Within r2SCAN+D3(BJ), 1T-SnSe2 in P-3m1 (+1.5% uniaxial strain along [1-100]) is found to have a lattice constant a of 3.865 Å, a lattice constant c of 6.195 Å, a density of 5.785 g/cm³, a mean distance to the nearest neighbour of 2.711 Å, a shortest distance from Sn to its first shell of neighbours of 2.711 Å and a longest distance from Sn to its first shell of neighbours of 2.733 Å. In experiments on unstrained SnSe2 (P-3m1), a = 3.81, c = 6.14 Å (single crystal). In experiments on unstrained SnSe2 (trigonal, P-3m1), the density is 6.01 g/cm³. Within r2SCAN+D3(BJ), ordered PtSe1.5Te0.5 in P3m1, #156 (under 2 GPa pressure) is found to have a lattice constant a of 3.815 Å, a lattice constant c of 9.873 Å, a density of 10.07 g/cm³, a mean distance to the nearest neighbour of 2.551 Å, a shortest distance from Se to its first shell of neighbours of 2.526 Å and a longest distance from Se to its first shell of neighbours of 2.553 Å. Within r²SCAN, KTl2InBr4 in P2/m, #10 ((100) biaxial strain, ε = -2.4%) is found to have a lattice constant a of 8.372 Å, a lattice constant b of 4.584 Å, a lattice constant c of 7.963 Å, a density of 5.051 g/cm³, a mean distance to the nearest neighbour of 3.295 Å and a shortest distance from Br to its first shell of neighbours of 3.277 Å. Within r²SCAN, Ba3SeTe2 in Immm, #71 is found to have a lattice constant a of 4.883 Å, a lattice constant b of 6.946 Å, a lattice constant c of 14.71 Å, a density of 4.969 g/cm³, a mean distance to the nearest neighbour of 3.418 Å and a mean distance from Ba to its 6 nearest neighbours of 3.465 Å. Mg2AlBiO6 in R3, #146 was studied in r²SCAN, where its lattice constant a equals 5.160 Å, its lattice constant c equals 13.78 Å, its density equals 5.968 g/cm³ and its mean distance to the nearest neighbour equals 1.969 Å. Within PBEsol, Ag2Al in Cmcm, #63 is found to have a lattice constant a of 8.673 Å, a lattice constant b of 4.850 Å, a lattice constant c of 4.583 Å, a density of 8.363 g/cm³, a mean distance to the nearest neighbour of 2.754 Å and a mean distance from Ag to its 12 nearest neighbours of 2.841 Å. In experiments on Ag2Al (Mg type (hP2), P63/mmc), the density is 8.12 g/cm³. Rb2HgF6 in Fm-3m was studied in r²SCAN, where its lattice constant a equals 8.632 Å, its density equals 5.015 g/cm³ and its mean distance to the nearest neighbour equals 2.292 Å. Within r²SCAN, In2GaNSb2 in P3m1 (+3% biaxial strain in the (11-20) plane) is found to have a lattice constant a of 4.217 Å, a lattice constant c of 10.78 Å, a density of 5.737 g/cm³, a mean distance to the nearest neighbour of 2.427 Å, a shortest distance from Sb to its first shell of neighbours of 2.600 Å and a longest distance from Sb to its first shell of neighbours of 2.955 Å. Within r²SCAN, L12 TiPd3 ((111) biaxial strain, ε = -0.75%) is found to have a lattice constant a of 3.880 Å, a density of 10.44 g/cm³, a mean distance to the nearest neighbour of 2.732 Å, a shortest distance from Pd to its first shell of neighbours of 2.732 Å, a longest distance from Pd to its first shell of neighbours of 2.755 Å and a strain normal to the (111) plane of 0.506 %. In the lab, unstrained TiPd3 (Pm-3m) shows a = 3.82 Å (diffraction). Within r²SCAN, Pd2Cl5F3 in Cm, #8 ((001) biaxial strain, ε = -3.6%) is found to have a lattice constant a of 9.238 Å, a lattice constant b of 7.444 Å, a lattice constant c of 7.135 Å, a density of 3.973 g/cm³, a mean distance to the nearest neighbour of 2.102 Å and a shortest distance from Pd to its first shell of neighbours of 1.868 Å. Ti3Si5C8 in P3m1, #156 was studied in r²SCAN, where its lattice constant a equals 3.169 Å, its lattice constant c equals 20.90 Å, its density equals 3.473 g/cm³ and its mean distance to the nearest neighbour equals 1.912 Å. Within HSE06, Sr6S5Se in C2/m, #12 ((001) biaxial strain, ε = +1.5%) is found to have a lattice constant a of 7.553 Å, a lattice constant b of 13.08 Å, a lattice constant c of 7.378 Å, a density of 3.708 g/cm³, a mean distance to the nearest neighbour of 3.026 Å and a shortest distance from Se to its first shell of neighbours of 3.101 Å. HfSeH2 in R3m, #160 was studied in HSE06, where its lattice constant a equals 3.473 Å, its lattice constant c equals 13.69 Å, its density equals 9.037 g/cm³ and its mean distance to the nearest neighbour equals 2.166 Å. B2 NiAl in Pm-3m was studied in r²SCAN, where its lattice constant a equals 2.863 Å, its density equals 6.063 g/cm³ and its mean distance to the nearest neighbour equals 2.479 Å. As measured, it has a = 2.886 Å (CsCl type (B2)) and a density of 5.9 g/cm³ (298 K). Within PBEsol, D022-TiGa3 in I4/mmm is found to have a lattice constant a of 3.747 Å, a lattice constant c of 8.679 Å, a density of 7.006 g/cm³ and a mean distance to the nearest neighbour of 2.649 Å. Experiment gives it a = 3.789, c = 8.734 Å (D022). Within rVV10, HfZrTiS6 in P3m1, #156 (under uniaxial strain of -0.75% in the [11-20] direction) is found to have a lattice constant a of 3.612 Å, a lattice constant c of 17.39 Å, a density of 4.330 g/cm³, a mean distance to the nearest neighbour of 2.533 Å, a shortest distance from Ti to its first shell of neighbours of 2.479 Å and a longest distance from Ti to its first shell of neighbours of 2.489 Å.